InGa2NAs2 [P3m1]
functional: DFT-r2SCAN
average volume per atom: 21 Å³ per atom

orthorhombic ordered Sn<sub>0.125</sub>Ge<sub>0.875</sub> [Amm2], -1% uniaxial strain along [100]
functional: GFN1-xTB (tight binding)
average volume per atom: 25 Å³ per atom

LaMn2Si2 [I4/mmm], +4.5% uniaxial strain along [110]
functional: MACE-MPA-0 (machine-learned potential)
average volume per atom: 18 Å³ per atom
experiment: unstrained LaMn2Si2 (I4/mmm): volume 17.96 Å³/atom (diffraction)

rock-salt ZrN [Fm-3m]
functional: PET-OMAD-S (machine-learned potential)
average volume per atom: 12 Å³ per atom
experiment: volume 11.99 Å³/atom (diffraction)